Calculated properties

DFT (r2SCAN) gives ordered Zr0.5Ti0.5Co2 (space group No. 216) a νH of 0.295, an isotropic aggregate VP of 6.526 km/s, a polycrystalline shear wave velocity of 3.517 km/s and an elastic Debye temperature θD of 502.1 K.

PET-MAD-S 1.6 (machine-learned potential) predicts that Y3ZnN (space group No. 221) has a νH of 0.218, an isotropic aggregate VP of 5.286 km/s, a polycrystalline shear wave velocity of 3.175 km/s and an elastic Debye temperature θD of 375.1 K.

DFT (r2SCAN) predicts that cubic Laves phase LaAl2 (space group Fd-3m) has a νH of 0.216, an isotropic aggregate VP of 5.348 km/s, a polycrystalline shear wave velocity of 3.220 km/s and an elastic Debye temperature θD of 376.4 K. In experiments on LaAl2 (Fd-3m), the Debye temperature is 352 K (calorimetric, low-temperature heat capacity).

MACE-MPA-0 (machine-learned potential) gives MoMnCoGa (space group No. 216) a νH of 0.347, an isotropic aggregate VP of 5.451 km/s, a polycrystalline shear wave velocity of 2.636 km/s and an elastic Debye temperature θD of 376.8 K.

MACE-MPA-0 (machine-learned potential) predicts that Gd3InO (space group No. 221) has a νH of 0.278, an isotropic aggregate VP of 4.128 km/s, a polycrystalline shear wave velocity of 2.290 km/s and an elastic Debye temperature θD of 266.4 K.

SevenNet-0+D3(BJ) (machine-learned potential) gives LiNbFePb (space group No. 216) a νH of 0.376, an isotropic aggregate VP of 4.604 km/s, a polycrystalline shear wave velocity of 2.053 km/s and an elastic Debye temperature θD of 282.3 K.

PET-OMat-S (machine-learned potential) gives CoNi3S4 (space group No. 215) a νH of 0.304, an isotropic aggregate VP of 3.887 km/s, a polycrystalline shear wave velocity of 2.061 km/s and an elastic Debye temperature θD of 267.6 K.

DFT (PBEsol) predicts that damiaoite (PtIn2) has a νH of 0.369, an isotropic aggregate VP of 3.695 km/s, a polycrystalline shear wave velocity of 1.684 km/s and an elastic Debye temperature θD of 202.9 K.

DFT (PBEsol) predicts that ZrTiMn2Co2 (space group No. 44) (1/1 superlattice) has a νH of 0.326, an isotropic aggregate VP of 6.203 km/s, a polycrystalline shear wave velocity of 3.155 km/s and an elastic Debye temperature θD of 450.2 K.

hybrid DFT (HSE06) predicts that B2 PdAl has a νH of 0.344, an isotropic aggregate VP of 5.601 km/s, a polycrystalline shear wave velocity of 2.731 km/s and an elastic Debye temperature θD of 377.2 K.

SevenNet-0 (machine-learned potential) gives Ba2CuAs (space group No. 225) a νH of 0.357, an isotropic aggregate VP of 2.704 km/s, a polycrystalline shear wave velocity of 1.275 km/s and an elastic Debye temperature θD of 134.8 K.

PET-OMat-S (machine-learned potential) predicts that Sr2Au (space group No. 225) has a νH of 0.393.

MACE-MPA-0 (machine-learned potential) gives CrFeGe2 (space group Fm-3m) a νH of 0.409, an isotropic aggregate VP of 3.491 km/s, a polycrystalline shear wave velocity of 1.371 km/s and an elastic Debye temperature θD of 197.0 K.

DFT (r2SCAN) predicts that rock-salt strontia has a νH of 0.236, an isotropic aggregate VP of 5.903 km/s, a polycrystalline shear wave velocity of 3.469 km/s and an elastic Debye temperature θD of 442.9 K. Measurements on it find a Poisson's ratio of 0.235 (isotropic average of measured elastic constants), a longitudinal speed of sound of 5.674 km/s (300 K, Hill average of single-crystal elastic constants), a transverse speed of sound of 3.435 km/s (rock salt, single crystal, 298 K, Hill average from single-crystal constants, ultrasonic pulse) and a Debye temperature of 437.8 K (rock salt, 298 K, from elastic constants, Hill average of single-crystal elastic constants, ultrasonic pulse).

PET-MAD-S 1.6 (machine-learned potential) predicts that Ca3MgC (space group No. 221) has a νH of 0.234, an isotropic aggregate VP of 5.645 km/s, a polycrystalline shear wave velocity of 3.327 km/s and an elastic Debye temperature θD of 363.6 K.

PET-OMat-S (machine-learned potential) gives PtMg3 (space group No. 221) a νH of 0.294, an isotropic aggregate VP of 4.225 km/s, a polycrystalline shear wave velocity of 2.280 km/s and an elastic Debye temperature θD of 289.2 K.

DFT (PBEsol) predicts that HfMn4Zn (space group No. 216) has a νH of 0.335, an isotropic aggregate VP of 5.696 km/s, a polycrystalline shear wave velocity of 2.835 km/s and an elastic Debye temperature θD of 407.7 K.

DFT (PBEsol) predicts that HfAuIn (space group No. 216) has a νH of 0.301, an isotropic aggregate VP of 4.048 km/s, a polycrystalline shear wave velocity of 2.158 km/s and an elastic Debye temperature θD of 257.6 K.

DFT (r2SCAN) gives Nb2Fe (space group No. 139) a νH of 0.356, an isotropic aggregate VP of 5.404 km/s, a polycrystalline shear wave velocity of 2.557 km/s and an elastic Debye temperature θD of 339.7 K.

HISS predicts that nickel disilicide (NiSi2) (space group No. 225) has a νH of 0.349, an isotropic aggregate VP of 7.149 km/s, a polycrystalline shear wave velocity of 3.446 km/s and an elastic Debye temperature θD of 493.7 K.

DFT-LDA gives molybdenum (Mo) (space group No. 229) a νH of 0.304, an isotropic aggregate VP of 6.616 km/s, a polycrystalline shear wave velocity of 3.513 km/s and an elastic Debye temperature θD of 473.9 K. Experiment gives it a Poisson's ratio of 0.307, a longitudinal speed of sound of 6250 m/s, or 6.25 km/s (298 K), a transverse speed of sound of 3.35 km/s (polycrystal, 295 K) and a Debye temperature of 460 K (bcc).

DFT (r2SCAN) gives HfMn2Co2Zn (space group No. 44) (1/1 superlattice) (remark: not the ground state; doubtful: it relaxed to a cell whose proportions differ from the given one's by over 8%) a νH of 0.276, an isotropic aggregate VP of 4.649 km/s, a polycrystalline shear wave velocity of 2.584 km/s and an elastic Debye temperature θD of 356.8 K.

PET-OMat-S (machine-learned potential) predicts that MnCoPtGa (space group No. 216) has a νH of 0.344, an isotropic aggregate VP of 4.566 km/s, a polycrystalline shear wave velocity of 2.229 km/s and an elastic Debye temperature θD of 312.9 K.

DFT (PBEsol) predicts that cubic zirconium mononitride has a νH of 0.255, an isotropic aggregate VP of 8.061 km/s, a polycrystalline shear wave velocity of 4.620 km/s and an elastic Debye temperature θD of 671.0 K. As measured, it has a Poisson's ratio of 0.26 and a Debye temperature of 515 K (B1, calorimetric, computed per mole of metal atoms, not per mole of all atoms, low-temperature specific heat).